Calculated properties

Fe2Ni2O (No. 65), +1.5% axial strain along [001] at fixed cross-section by DFT (PBE) => total magnetic moment per atom 1.52 Bohr magnetons per atom
FeNiO2 (No. 12) by RPBE => total magnetic moment per atom 0.00 Bohr magnetons per atom
CeRu2Si2 (No. 139), under biaxial strain of -3% in the (100) plane by DFT-LDA => total magnetic moment per atom 0.00 Bohr magnetons per atom
Sc2FeO3S (No. 187), opposite spins on successive (0001) layers by MS2 => total magnetic moment per atom 0.00 Bohr magnetons per atom
CdCr2As2O10 (Fddd) by DFT (r2SCAN) => total magnetic moment per atom 0.27 Bohr magnetons per atom
NiO (No. 166), +3% axial strain along [11-20] at fixed cross-section by DFT-LDA => total magnetic moment per atom 0.00 Bohr magnetons per atom
cubic BaFeO3 (Pm-3m), spins alternating (001) planes by DFT (PBE) => total magnetic moment per atom 0.00 Bohr magnetons per atom; vs experiment: BaFeO3 (cubic perovskite, Pm-3m): saturation moment per atom 0.7 μB (powder, in a saturating field, magnetisation)
MnZnO2 (No. 187) by vdW-DF-cx (remark: not the ground state) => total magnetic moment per atom 1.24 Bohr magnetons per atom
Cs4V2S5 (No. 8) by optB88-vdW => total magnetic moment per atom 0.36 Bohr magnetons per atom
PbRuO4 (No. 65) by DFT (PBEsol) => total magnetic moment per atom 0.00 Bohr magnetons per atom
Ba2FeI6 (Fm-3m) by DFT (PBE) => total magnetic moment per atom 0.44 Bohr magnetons per atom
ZrMo3Fe3Si6 (No. 35) by DFT (PBEsol) (remark: not the ground state) => total magnetic moment per atom 0.50 Bohr magnetons per atom
Na3Ag3FeO4 (No. 186) by DFT (r2SCAN) => total magnetic moment per atom 0.00 Bohr magnetons per atom
Sr4VFe8O17 (No. 5) by PBE+U => total magnetic moment per atom 0.57 Bohr magnetons per atom
FePt2Ni (P4/mmm), +3% biaxial strain in the (110) plane by DFT (PBE) => total magnetic moment per atom 1.19 Bohr magnetons per atom
MnMoGe2 (P21), +2% biaxial strain in the (001) plane by DFT (PBE) => total magnetic moment per atom 0.66 Bohr magnetons per atom
KTiSe2 (R3m), -4.5% biaxial strain in the (0001) plane by WC => total magnetic moment per atom 0.00 Bohr magnetons per atom
CoFe (No. 38), -0.5% [001] uniaxial strain by DFT (PBE) => total magnetic moment per atom 2.18 Bohr magnetons per atom; vs experiment: unstrained CoFe (ordered CsCl type, Pm-3m): saturation moment per atom 2.5 μB (298 K, atomically ordered, approximate value)
MgCo3O4 (P2/m) by DFT (PBEsol) => total magnetic moment per atom 0.00 Bohr magnetons per atom
Sr2MnO3F (No. 129) by DFT (r2SCAN) => total magnetic moment per atom 0.57 Bohr magnetons per atom
MnPtCoNi5 (No. 47) by DFT-LDA => total magnetic moment per atom 0.92 Bohr magnetons per atom
K3Re2OBr10 (I4/mmm), -2% uniaxial strain along [001] by DFT (PBEsol) => total magnetic moment per atom 0.19 Bohr magnetons per atom
MnBi2Se4 (C2/m), -0.5% biaxial strain in the (001) plane by DFT (r2SCAN) => total magnetic moment per atom 0.71 Bohr magnetons per atom
MnFe2 (No. 12), -2.25% [100] uniaxial strain by revPBE (remark: doubtful) => total magnetic moment per atom 0.00 Bohr magnetons per atom
Sr2TiMnO6 (No. 123), +1.6% biaxial strain in (001), no Poisson relaxation by SCAN (remark: not the ground state) => total magnetic moment per atom 0.30 Bohr magnetons per atom
TaVO4 (No. 65), in the unit cell of TaNbO4 by DFT (PBEsol) => total magnetic moment per atom 0.30 Bohr magnetons per atom
Ag2VO3F (C2/c) by PBE+U => total magnetic moment per atom 0.00 Bohr magnetons per atom
PbSrRu2O6 (Imm2), on the lattice of BaSrRu2O6 by DFT (PBE) => total magnetic moment per atom 0.38 Bohr magnetons per atom
LaGdB12 (No. 225), +2% axial strain along [110] at fixed cross-section by DFT (PBEsol) => total magnetic moment per atom 0.48 Bohr magnetons per atom
MnFeGe2 (P21), -0.8% uniaxial strain along [100] by DFT (PBE) => total magnetic moment per atom 0.78 Bohr magnetons per atom
Ti4MoCAs4 (No. 156) by DFT (PBEsol) => total magnetic moment per atom 0.08 Bohr magnetons per atom
TiRuCoNi (No. 216) by DFT (r2SCAN) => total magnetic moment per atom 0.70 Bohr magnetons per atom